Calculated properties

At the r2SCAN0 level, cubic ordered Mg0.75Zn0.25S (space group Pm-3m, cubic) (biaxially strained by -0.75% in the (001) plane) (remark: doubtful: the step to a band edge, which was taken from another method's bands, may not hold here) shows a computed lowest direct bandgap of 2.427 eV.
At the HSE06@PBE level, tetragonal ordered Cd0.5Zn0.5Se (space group P-4m2, tetragonal) (+3% biaxial strain parallel to (001), zero out-of-plane strain) shows a computed lowest direct bandgap of 1.477 eV. Experimentally, unstrained Cd0.5Zn0.5Se (alloy, F-43m) has a band gap of 2.1 eV (experimental value quoted from Adachi's 2009 compilation).
According to GGA-PBE, h-BN (space group P63/mmc) has a computed lowest direct bandgap of 3.567 eV. Measurements on BN (hexagonal (layered), P63/mmc) find a smallest direct gap of 6.42 eV (film, 300 K, photocurrent excitation spectroscopy).
According to PBEsol+D3(BJ), monoclinic ordered Ga1.5Al0.5O3 (space group Cm, monoclinic) has a computed lowest direct bandgap of 2.418 eV. Measurements on Ga1.5Al0.5O3 (alloy, monoclinic beta, C2/m) find a band gap of 5.15 eV (film, XPS energy loss onset).
According to HSE06@PBE, anti-K2NiF4-type Ca4As2O (+1% axial strain in the [001] direction) has a computed lowest direct bandgap of 2.373 eV.
At the GW (G0W0 from PBE) level, trigonal ordered In0.5Ga0.5AlO3 (space group P-3m1, trigonal) shows a computed lowest direct bandgap of 4.705 eV.
According to rSCAN, monoclinic ordered In0.25Ga0.5Al0.25As (space group Cm, monoclinic) has a computed lowest direct bandgap of 0.596 eV.
At the vdW-DF level, trigonal AlBN2 (space group P3m1, trigonal) shows a computed lowest direct bandgap of 5.097 eV.